{"formula": "cubic calcium titanate", "xc": "DFT-PBEsol", "enthalpy of formation [eV atom⁻¹]": -3.16, "experimental value": "CaTiO3 (Pnma): formation enthalpy = -1661 kJ/mol (298 K, Kubaschewski's thermochemical tables)"}
{"formula": "AlGaO3", "sg": "Pm-3m, No. 221", "xc": "DFT-PBE", "enthalpy of formation [eV atom⁻¹]": -1.53}
{"formula": "Hf2YLaO7", "sg": "Imma, No. 74", "xc": "SevenNet-l3i5 (machine-learned potential)", "enthalpy of formation [eV atom⁻¹]": -3.58}
{"formula": "vanadium disulfide", "sg": "P42/mnm, No. 136", "xc": "DFT-PBEsol", "enthalpy of formation [eV atom⁻¹]": -0.85}
{"formula": "copper metasilicate", "sg": "Imm2, No. 44", "xc": "DFT-PBEsol", "enthalpy of formation [eV atom⁻¹]": -1.76}
{"formula": "LiCaTl2", "sg": "F-43m", "xc": "PET-MAD-S 1.6 (machine-learned potential)", "enthalpy of formation [eV atom⁻¹]": -0.27}
{"formula": "Cd2MgSSe2", "sg": "P-3m1, No. 164", "xc": "DFT-PBE", "enthalpy of formation [eV atom⁻¹]": -0.72}
{"formula": "GePb5", "sg": "P3m1, No. 156", "xc": "DFT-PBEsol", "enthalpy of formation [eV atom⁻¹]": 0.30}
{"formula": "LuVAs2Cl2", "sg": "Pm", "xc": "r2SCAN+rVV10", "remark": "doubtful: it includes the strain energy of another functional's geometry", "enthalpy of formation [eV atom⁻¹]": -1.09}
{"formula": "Ga2Ni3Pr", "sg": "P-62m, No. 189", "xc": "DFT-PBE", "enthalpy of formation [eV atom⁻¹]": -0.51}
{"formula": "Mo3WSe8", "sg": "Pmm2, No. 25", "xc": "r2SCAN+rVV10", "enthalpy of formation [eV atom⁻¹]": -0.72}
{"formula": "Al4Ag3Ti7", "sg": "P4mm, No. 99", "xc": "DFT (LDA)", "remark": "doubtful: it includes the strain energy of another functional's geometry", "enthalpy of formation [eV atom⁻¹]": -0.23}
{"formula": "In3BP4", "sg": "R3m, No. 160", "xc": "PET-OMAD-S (machine-learned potential)", "enthalpy of formation [eV atom⁻¹]": 0.05}
{"formula": "PbTh", "sg": "R-3m, No. 166", "xc": "r2SCAN+SOC", "remark": "doubtful: it includes the strain energy of another functional's geometry", "enthalpy of formation [eV atom⁻¹]": -0.28}
{"formula": "Bi4N3F3", "sg": "C2/m, No. 12", "xc": "DFT-PBEsol", "enthalpy of formation [eV atom⁻¹]": -0.60}
{"formula": "double perovskite Ba2ScNbO6", "sg": "Fm-3m", "xc": "PBE+D3(BJ)", "enthalpy of formation [eV atom⁻¹]": -3.21}
{"formula": "Ta2NaCsO6", "sg": "P4/mmm, No. 123", "xc": "LAK", "remark": "doubtful: it includes the strain energy of another functional's geometry", "enthalpy of formation [eV atom⁻¹]": -2.83}
{"formula": "NbTaC2", "sg": "P-6, No. 174", "xc": "rSCAN", "remark": "doubtful: it includes the strain energy of another functional's geometry", "enthalpy of formation [eV atom⁻¹]": -0.19}
{"formula": "Al3Ga4As7", "sg": "Cm, No. 8", "case": "ordered Cm structure with 52% unlike-atom pairs", "xc": "DFT-r2SCAN", "enthalpy of formation [eV atom⁻¹]": -0.53}
{"formula": "PbSiGe2", "sg": "R3m, No. 160", "xc": "SevenNet-0 (machine-learned potential)", "remark": "doubtful: it relaxed to a cell whose proportions differ from the given one's by over 8%", "enthalpy of formation [eV atom⁻¹]": 0.20}
{"formula": "Al5CoWTi", "sg": "P4/mmm, No. 123", "xc": "DFT (LDA)", "enthalpy of formation [eV atom⁻¹]": -0.20}
{"formula": "cubic HfO2", "sg": "Fm-3m", "xc": "MACE-MPA-0+D3(BJ) (machine-learned potential)", "enthalpy of formation [eV atom⁻¹]": -3.75, "experimental value": "HfO2 (phase not stated): formation enthalpy = -3.8609 eV/atom"}
{"formula": "CuMgO2", "sg": "Pmn21, No. 31", "xc": "DFT-PBEsol", "enthalpy of formation [eV atom⁻¹]": -1.54}
{"formula": "AlGaIn2O4", "sg": "P-3m1, No. 164", "xc": "DFT (LDA)", "enthalpy of formation [eV atom⁻¹]": -2.06}
{"formula": "B3NPAs", "sg": "P3m1, No. 156", "xc": "PET-OMAD-S (machine-learned potential)", "enthalpy of formation [eV atom⁻¹]": -0.10}
{"formula": "InSc3YN5", "sg": "R3m, No. 160", "xc": "WC", "remark": "doubtful: it includes the strain energy of another functional's geometry", "enthalpy of formation [eV atom⁻¹]": -1.79}
{"formula": "MgSn2O4", "sg": "C2/m", "xc": "DFT (LDA)", "enthalpy of formation [eV atom⁻¹]": -2.05}
{"formula": "Mo3NbN4", "sg": "P-3m1, No. 164", "xc": "PET-OMAD-S (machine-learned potential)", "enthalpy of formation [eV atom⁻¹]": -0.76}
{"formula": "SnS2O6", "sg": "Pa-3, No. 205", "xc": "MACE-MPA-0 (machine-learned potential)", "enthalpy of formation [eV atom⁻¹]": -1.44}
{"formula": "ThCr2Si2-type Zn2BaP2", "xc": "RPBE", "remark": "doubtful: it includes the strain energy of another functional's geometry", "enthalpy of formation [eV atom⁻¹]": -0.60}
{"formula": "CaMgGe", "sg": "F-43m", "xc": "vdW-DF-cx", "enthalpy of formation [eV atom⁻¹]": -0.56}
{"formula": "PdLi3", "sg": "I4/mmm, No. 139", "xc": "DFT-r2SCAN", "enthalpy of formation [eV atom⁻¹]": -0.27}